DFT results

Calculations on FeB-type LaSi [No. 62] with AM05 yield a V/N of 24.7 A^3/atom. Measurements on it find a volume of 25.16 Å³/atom (diffraction).

Calculations on Co₂FeGa [No. 225] with vdW-DF3-opt2 yield a net magnetic moment μ of 1.25 μ_B/atom. Measurements on it find a saturation moment per atom of 1.26 μB.

Calculations on zircon-type YbVO₄ with GGA-PBEsol (remark: the same as without the splitting, since it is a metal in PBEsol) yield a highest Γ-point phonon frequency including LO-TO splitting of 891 cm-1.

Calculations on B₄C [No. 8] with PET-OMat, Reuss's bound at 300 K, on a structure that the potential relaxed and DFT didn't yield a B0 of 220 GPa. Experimentally, B4C (R-3m) has a bulk modulus of 255 GPa.

With r2SCAN0, we obtain for Cs2AgSbCl6 double perovskite [Fm-3m] a unit-cell edge length a of 10.699 Å. As measured, it has a = 10.713 Å (powder X-ray diffraction).

Calculations on V₆O₁₃ [No. 12] with HSE yield a formation energy from the elements of -2.48 eV per atom. In the lab, it shows a formation enthalpy of -4455 kJ/mol, or -2.4302 eV/atom.

With B3LYP, we obtain for scheelite-type BaMoO₄ an aggregate shear modulus of 24.6 GPa, an isotropic Young's modulus of 64.3 GPa, a Poisson's ratio (polycrystalline average) of 0.310, a C11 of 89.8 GPa, a C12 of 46.2 GPa and a C13 of 39.3 GPa.

With vdW-DF-cx, we obtain for KEuGeS₄ [No. 4] a unit-cell edge length a of 6.610 Å, a cell length b of 6.445 Å, a c lattice constant of 8.701 Å and a β of 108.12 degrees.

Calculations on sillenite-type Bi₁₂SiO₂₀ with HSEsol yield a unit-cell edge length a of 10.030 Å. Measurements on it find a = 10.1 Å (cubic, single crystal).

Calculations on tetragonal TiRh with OFR2 yield a Ti spin moment of 0.00 Bohr magnetons.

With r2SCAN-L, we obtain for 3C-SiC [No. 216] (remark: without LO-TO splitting) a maximum zone-center phonon frequency (no LO-TO splitting) of 787 cm-1. Measurements on SiC (F-43m) find a highest zone-centre phonon of 797.5 cm⁻¹ (3C (zinc blende), 292 K, FTIR reflectance).

Calculations on Mn₃Sn [No. 194] with HSE06+D3 (remark: D3 may have made this false) yield a Mn spin moment of 4.30 Bohr magnetons. When it is measured, the ordered moment is 3 μB (hexagonal, AB-stacked breathing kagome, for Mn, neutron diffraction).

Calculations on trigonal Te [P3121] with r²SCAN yield a unit-cell edge length a of 4.606 Å and a c lattice constant of 5.911 Å. In experiments on Te (P3121), a = 4.457, c = 5.927 Å (A8, hexagonal, 298 K).

Calculations on rock-salt RbBr [No. 225] with B3LYP yield an optical dielectric constant of 2.32. As measured, it has an electronic permittivity of 2.33 (NaCl structure, square of refractive index).

With vdW-DF3-opt2, we obtain for defect chalcopyrite HgGa₂S₄ [No. 82] a V/N of 22.6 A^3/atom. As measured, HgGa2S4 (I-4) has a volume of 22.21 Å³/atom (diffraction).

With SCAN, we obtain for K3NaSn3Se8 [P4/nbm] a unit-cell edge length a of 8.188 Å and a c lattice constant of 13.733 Å.

With vdW-DF-cx, we obtain for tetrahedrite Cu₁₂Sb₄S₁₃ a V/N of 18.5 A^3/atom. In the lab, it shows a volume of 19.00 Å³/atom (295 K, diffraction).

With PBE+D3, we obtain for antifluorite Mg₂Sn [No. 225] a V/N of 25.2 A^3/atom. In the lab, Mg2Sn (Fm-3m) shows a volume of 25.73 Å³/atom (diffraction).

With vdW-DF2, we obtain for Na₂ZnGe₂S₆ [No. 9] a unit-cell edge length a of 7.367 Å, a cell length b of 12.807 Å, a c lattice constant of 11.994 Å and a β of 101.50 degrees.

With RPBE, we obtain for phenacite-type Li₂MoO₄ an optical dielectric constant of 2.71.

With optB88-vdW, we obtain for Nb₂CAs MAX phase [No. 194] a unit-cell edge length a of 3.347 Å and a c lattice constant of 11.965 Å. As measured, it has a = 3.31, c = 11.9 Å (MAX phase).

Calculations on sulvanite Cu3VS4 [P-43m] with HSE (remark: the highest of several) yield an ωLO(Γ) of 476 cm-1.

Calculations on W5Si3-type Cr₅Si₃ with r2SCAN+rVV10 yield a V/N of 12.1 A^3/atom. In the lab, it shows a volume of 12.18 Å³/atom (diffraction).

With r2SCAN+rVV10, we obtain for B1 RbI (remark: of the electrons alone, at long wavelengths) a refr. index of 1.65 and a linear birefringence of 0.000. When it is measured, the refractive index is 1.647 (single crystal, at 589 nm, 298 K).

Calculations on Ti2Ag [I4/mmm] with BEEF-vdW yield a V/N of 17.6 A^3/atom.

With PBE0, we obtain for KSb [P21/c] a formation energy from the elements of -0.52 eV per atom. In experiments on KSb (P21/c), the formation enthalpy is -82.42 kJ/mol (298.15 K, National Bureau of Standards selected value).

Calculations on LaAgSb2 [P4/nmm] with SCAN yield a formation energy from the elements of -0.83 eV per atom.

Calculations on rhombohedral Zn₂GeO₄ with RPBE yield a calculated min. direct gap of 1.98 eV. In experiments on Zn2GeO4 (R-3), the band gap is 4.9 eV (300 K).

Calculations on β-LiAl [No. 227] with GGA-PBEsol yield a formation energy from the elements of -0.17 eV per atom. In experiments on it, the formation enthalpy is -48.6 kJ/mol (experimental value quoted from Barin's thermochemical tables).

Calculations on goslarite (ZnSO₄·7H₂O) with r2SCAN+D4 yield a C33 of 36.7 GPa, a C44 of 12.0 GPa and a C66 of 19.6 GPa.

With r2SCAN+rVV10, we obtain for HgF [No. 139] a V/N of 17.8 A^3/atom. In experiments on it, the volume is 18.25 Å³/atom (diffraction).

Calculations on Be4Si2O7(OH)2 [Cmc21] with revPBE+D3 yield a V/N of 8.7 A^3/atom. In the lab, it shows a volume of 8.94 Å³/atom (diffraction).